Simulation summary

According to PBE, ordered Cd0.25Zn0.75O (Amm2, orthorhombic) has a calculated energy band gap of 0.49 eV. In experiments on Cd0.25Zn0.75O (alloy, P63mc), the band gap is 2.46 eV (film, near-band-edge luminescence).

According to PBE, the (10-10) aluminum nitride surface (10.8 Å slab) has a calculated energy band gap of 2.62 eV. Experiment gives bulk AlN (P63mc) a band gap of 6.23 eV (300 K).

According to HSE06, Sn3HfS8 (P-3m1, trigonal) has a calculated energy band gap of 1.58 eV.

At the PBEsol level, Y2LuLaO6 (Cm, monoclinic) shows a calculated energy band gap of 4.00 eV.